Simulation summary

1. BaSrAu<sub>4</sub> (11-20) in P6/mmm, 7.1 Å film: TASK (remark: doubtful) work function 2.52 eV
2. Rb<sub>3</sub>HCl<sub>2</sub>, thin (11-20)-oriented layer, about 9 Å thick ({110} on the underlying cubic axes), with Cs for the outermost Rb: HSEsol ionization energy 4.35 eV
3. In<sub>3</sub>Al<sub>3</sub>P<sub>2</sub>As<sub>4</sub> in C222, neutral missing Al atom (next to 4 As), 24-atom cell: DFT (r2SCAN) mean outward shift of the defect site's first shell of neighbours -0.178 Å, largest shift of a host atom 0.199 Å
4. Ir<sub>4</sub>PtAl<sub>5</sub> (110) in P4/mmm, 8.3 Å film: DFT (r2SCAN) mean distance to the nearest neighbour 2.561 Å, distance between the film's outermost nuclei 6.530 Å, shortest distance between two atoms 2.519 Å
5. MgTa<sub>2</sub>S<sub>4</sub> in Imm2, neutral missing S atom (4-fold site), 35-atom cell, from the pure elements: rev-vdW-DF2 (remark: doubtful: it includes the strain energy of another functional's geometry) formation energy 3.81 eV
6. NaLiTe in P4/nmm, (100) surface, 13.4 Å film: sX-LDA (remark: doubtful: it includes the strain energy of another functional's geometry) surface energy 0.44 J/m2
7. TaW in P-1, neutral W vacancy (site 3 of 4), 32-atom cell, W-rich: vdW-DF (remark: doubtful: it includes the strain energy of another functional's geometry) formation energy 3.29 eV
8. MgHg<sub>2</sub>Se<sub>3</sub> in Imm2: SevenNet-l3i5 (machine-learned potential) volume 29.7 Å³/atom
9. beta1-Cu<sub>3</sub>Al in Fm-3m, substitutional Bi on the Al site, 1 in 8: HSE12s density of states within about 0.4 eV of the Fermi level 0.230 states/eV per atom
10. Ga<sub>3</sub>AlBAs<sub>5</sub> in Imm2: MACE-MPA-0+D3(BJ) (machine-learned potential) elastic Debye temperature 314.3 K
11. H<sub>2</sub>CuSe<sub>2</sub>O<sub>6</sub> in P2<sub>1</sub>/c, substitutional Cr on the Cu site, 1 in 4: DFT (r2SCAN) (remark: not the ground state; doubtful) largest spin moment on one atom 2.547 μB
12. RbScO<sub>2</sub>, thin (110)-oriented layer, about 10 Å thick (on the ordered crystal's own axes), with K for the outermost Rb: DFT (LDA) electron affinity 1.96 eV
13. In6GaAlN8 in Cm, neutral In vacancy (site 4 of 6), 32-atom cell: vdW-DF2 net spin moment of the cell 2.999 μB, largest spin moment on one atom 0.485 μB
14. YAgSn in P6<sub>3</sub>mc: DFT (r2SCAN) lattice constant a 4.706 Å, lattice constant c 7.446 Å, density 7.335 g/cm³, mean distance to the nearest neighbour 2.888 Å, shortest distance between two atoms 2.808 Å; vs lab value: a = 4.683, c = 7.372 Å (polycrystal, X-ray diffraction)
15. Mg2Sc3MnS8 in R-3m: HSE12s largest spin moment on one atom 4.318 μB
16. NaCrSe2 in R3m, As substituting for Se (site 2 of 2), 1 in 14: PBEsol+DMFT largest lasting moment of a d shell in the paramagnet 3.296 μB, largest instantaneous moment of a d shell 3.506 μB
17. RhPdZnGa in P4mm, neutral Rh on the Pd site, 32-atom cell: DFT (r2SCAN) density of states within about 0.4 eV of the Fermi level 0.293 states/eV per atom
18. RhCo3 in Pm-3m: hybrid DFT (HSE06) net magnetic moment 1.77 μB/atom
19. Ti<sub>2</sub>RuAu (110) in P4/mmm, 10.7 Å film: DFT (r2SCAN) work function 4.32 eV
20. CaPtPdAl2 in P4/nmm, neutral Pt-on-Al antisite (4-fold site), 30-atom cell, from the pure elements: hybrid DFT (HSE06) (remark: doubtful: it includes the strain energy of another functional's geometry) formation energy 0.83 eV
21. W<sub>3</sub>MoS<sub>6</sub>Se<sub>2</sub> in P-6m2, neutral missing S atom (site 3 of 3), 36-atom cell: OFR2 calculated widest gap near the Fermi level 0.438 eV, calculated gap between filled and empty levels 0.000 eV
22. Mo<sub>3</sub>VS<sub>6</sub>Se<sub>2</sub> in P-6m2, substitutional Sb on the Mo site (site 2 of 2), 1 in 9: PBEsol+DMFT largest lasting moment of a d shell in the paramagnet 0.527 μB, largest instantaneous moment of a d shell 1.834 μB
23. Sr<sub>2</sub>ZnSb<sub>2</sub> in Cmc2<sub>1</sub>: DFT (r2SCAN) lattice constant a 4.654 Å, lattice constant b 17.52 Å, lattice constant c 7.941 Å
24. La<sub>4</sub>SnPTe<sub>2</sub> in P2/m, neutral Sn on the La site (next to 1 P, 2 Sn and 3 Te), 32-atom cell: SOGGA density of states within about 0.4 eV of the Fermi level 0.361 states/eV per atom
25. Co<sub>3</sub>PdNi (11-20) in R3m, 8.9 Å film: MGGAC work function 4.54 eV
26. Na<sub>6</sub>OTe<sub>2</sub> in P-3m1: DFT (PBEsol) elastic constant C13 16.50 GPa, elastic constant C33 41.82 GPa, elastic constant C44 17.68 GPa, Poisson's ratio (Hill average) 0.243, longitudinal speed of sound in a polycrystal 3.818 km/s, transverse speed of sound in a polycrystal 2.224 km/s
27. BaRh<sub>2</sub>Ge<sub>2</sub> in I4/mmm: DFT (PBEsol) density of states within about 0.2 eV of the Fermi level 0.291 states/eV per atom
28. B2 IrAl in Pm-3m, Mn substituting for Ir, 1 in 16: DFT (PBEsol) substitution energy 0.76 eV
29. Th<sub>2</sub>Al<sub>2</sub>C<sub>3</sub> (010) in Pnnm, 17.3 Å film: DFT (r2SCAN) work function 2.98 eV
30. LaAu<sub>3</sub>Al<sub>3</sub>, thin (100)-oriented layer, about 9 Å thick (on the ordered crystal's own axes), with In for the outermost Al: DFT (PBEsol) mean distance to the nearest neighbour 2.662 Å, height between the outermost atoms 7.507 Å, distance from a replaced site to the nearest atom of the rest of the film 2.724 Å
31. Rb<sub>4</sub>KH<sub>5</sub> (11-20) in R-3m, 4.1 Å film: hybrid DFT (HSE06) electron affinity 0.80 eV
32. Ba<sub>3</sub>Sc<sub>2</sub>Cu<sub>2</sub>O<sub>5</sub>S<sub>2</sub> in I4/mmm, substitutional Pd on the Cu site, 1 in 4: DFT (r2SCAN) (remark: doubtful: the moment doesn't fit the electron count, so bands are partly filled on this k-mesh) net spin moment of the cell 0.750 μB, largest spin moment on one atom 0.223 μB